Computed values

An I_{Br} center (3-fold site) in monoclinic Cs₃Li₂Br₅ (No. 8) (1 in every 15 substituted) was studied in DFT (LDA) (remark: doubtful: it includes the strain energy of another functional's geometry), where its energy of substitution equals 0.65 eV.
The (010) facet of monoclinic Mg₂AgInSe₄ (No. 8) (film thickness 10.6 Å) was studied in DFT-HSE06, where its theoretical bandgap energy equals 1.92 eV.
Within LAK, GaAl2N3 (Cc) is found to have an absorption edge at α = 10 μm⁻¹ of 5.463 eV, a reflectance at 589 nm of 12.54 %, an index of refraction at 589 nm of 2.097, an extinction coefficient at 589 nm of 0.000, an index of refraction at 193 nm of 2.763 and an extinction coefficient at 193 nm of 0.347. In experiments on GaAl2N3 (alloy, P63mc), the refractive index is 2.176 (film, in the basal plane, prism coupling at 632.8 nm).
Within DFT-HSE06, the (100) facet of orthorhombic TaIr (No. 51) (film thickness 6.9 Å) is found to have a density of states N(E) averaged over approximately E_F ± 0.2 eV of 0.853 states/eV per atom.
Within DFT-HSE06, the (100) facet of monoclinic Ca₂Rh₂Sb (No. 15) (film thickness 19.2 Å) is found to have a density of states N(E) averaged over approximately E_F ± 0.2 eV of 0.242 states/eV per atom.
Within DFT-r2SCAN, the (110) facet of half-Heusler VRuSb (No. 216) (film thickness 10.6 Å) is found to have an average nearest-neighbor distance ⟨d_NN⟩ of 2.474 Å, a film thickness measured between the outermost atomic centers of 9.030 Å and a shortest nearest-neighbor distance of 2.292 Å.
A Cl_{As} center in chalcopyrite MgSiAs₂ (3.12% Cl doping) was studied in DFT-HSE06 (remark: doubtful: the cell's symmetry or starting geometry may have kept it from a lower structure), where its theoretical maximum gap around the Fermi energy equals 0.841 eV, its theoretical HOMO-LUMO energy gap ΔE_HL equals 0.841 eV, its net spin magnetisation per cell equals 2 μ_B and its maximum local spin moment equals 0.297 μ_B. Experiment gives undoped MgSiAs2 (I-42d) an optical gap of 1.83 eV (at an unstated temperature).
Within DFT-HSE06, the (11-20) surface of Be2Hf (P6/mmm) (5.6 Å film) is found to have a density of states N(E) averaged over approximately E_F ± 0.2 eV of 0.475 states/eV per atom.
Within TM, tetragonal VPd₆In (No. 123) is found to have a density of states N(E) averaged over approximately E_F ± 0.4 eV of 0.670 states/eV per atom, a DOS spin polarization near E_F of 34.35 % and a maximum local spin moment of 0.840 μ_B.
Within WC, Sr (Im-3m) is found to have a theoretical bandgap energy of 0.00 eV. As measured, Sr (Fm-3m) has a band gap of 0 eV (a metal, no gap).
Within DFT-PBEsol, a Sn_{As} center (site 4 of 4) in monoclinic In₆AlP₃As₄ (No. 8) (1 in every 12 substituted) is found to have an energy of substitution of 0.34 eV.
The (101) facet of rutile VO₂ (film thickness 4.8 Å) was studied in HSEsol, where its magnetic moment equals 0.33 μ_B/atom.
cubic TiV₂Ru (No. 216) was studied in DFT-r2SCAN, where its density of states N(E) averaged over approximately E_F ± 0.4 eV equals 1.146 states/eV per atom.
Within DFT-HSE06, a Hg_{Al} center (next to 1 Al and 4 Au) in tetragonal Ba₂Au₂Al₆Si₃ (No. 107) (1 in every 12 substituted) is found to have an energy of substitution of 0.80 eV.
Within TASK, the (001) surface of Ti2VSi6 (C222) (19.4 Å film) is found to have a work function Φ of 3.16 eV.
Within TM, monoclinic Hg₂Zn₂S₃Se (No. 8) is found to have a theoretical smallest valence-to-conduction band gap at the same k-point of 0.554 eV.
Within PET-MAD-S 1.6 (machine-learned potential), the (100) facet of monoclinic WTaAs₃ (No. 12) (film thickness 16.6 Å) is found to have a specific surface energy of 0.75 J/m².
Within PET-OMAD-S (machine-learned potential), trigonal In₅AlN₄P₂ (No. 156) is found to have an elastic constant C44 of 29.47 GPa, a ν_H of 0.354 and a Vickers hardness (empirical model) of 4.982 GPa.
Within HISS, the (001) facet of orthorhombic Ag₂Te₃ (No. 71) (film thickness 5.0 Å) is found to have a density of states N(E) averaged over approximately E_F ± 0.2 eV of 0.586 states/eV per atom.
Within DFT-PBEsol, hcp Ni is found to have a V/N of 10.4 Å³/atom. When Ni (Fm-3m) is measured, the volume is 10.94 Å³/atom (diffraction).
A neutral Ag vacancy (site 2 of 2) in Ag3Ni3TeO8 (C2/m) (30-atom cell) was studied in DFT-r2SCAN, where its mean outward displacement of first-shell atoms from the defect site equals -0.023 Å and its maximum host-atom displacement equals 0.159 Å.
A neutral Cᵢ center in tetragonal Ca₈AuBi₅ (No. 82) (28-atom host supercell, chemical potentials taken from the elemental phases) was studied in DFT-PBEsol, where its formation energy equals 2.98 eV.
CaMgAgAu4 (I-4m2) was studied in DFT-HSE06, where its V/N equals 19.7 Å³/atom.
A neutral V_{Rb} center (site 1 of 3) in tetragonal FrRb₃Se₂ (No. 115) (cell size N_atoms = 24) was studied in DFT-r2SCAN, where its net spin magnetisation per cell equals 0.997 μ_B and its maximum local spin moment equals 0.151 μ_B.